At the PBEsol level, ScGaAlN3 (Imm2) shows a theoretical E_gap of 1.55 eV.

According to LDA, LiBi (P4/mmm) has a theoretical E_gap of 0.00 eV. When LiBi (P4/mmm) is measured, the band gap is 0 eV (a metal, no gap).

According to PBE0@PBE, tetragonal SiS2 (I-42d) has a theoretical E_gap of 4.72 eV.

At the PBEsol level, a (010)-oriented surface of NiGe (nickel monogermanide) (Pmmn) (slab thickness = 10.1 Å) shows a theoretical E_gap of 0.00 eV.

At the BLYP level, TiCu(11-20) (P-6m2) (slab thickness = 8.1 Å) shows a theoretical E_gap of 0.00 eV.

According to PBEsol+D3, Mg3ICl5 (P31m) has a theoretical E_gap of 4.47 eV.

According to HSE06@PBE, AlGaN2(11-20) (P3m1) (slab thickness = 7.9 Å) has a theoretical E_gap of 3.27 eV.

According to HSE06@PBE, a (100)-oriented surface of ZrGeO4 (zirconium orthogermanate) (I-4m2) (slab thickness = 5.8 Å) has a theoretical E_gap of 4.14 eV.

At the r²SCAN+rVV10 level, an ultrathin sheet of 3R-tungsten(IV) sulfide (1 ML) shows a theoretical E_gap of 2.06 eV. When WS2 (R3m) is measured, the optical gap is 2.0 eV (nanostructure, 1 layer, 295 K, photoluminescence).

At the PBEsol level, SiGe3O8 (P3m1) shows a theoretical E_gap of 3.01 eV.

At the HSE06@PBE level, an ultrathin sheet of BeCl2 (beryllium dichloride) (P-3m1) (2 ML) shows a theoretical E_gap of 7.25 eV.

According to HSE06@PBE, KY2AgO4 (C2/m) has a theoretical E_gap of 3.63 eV.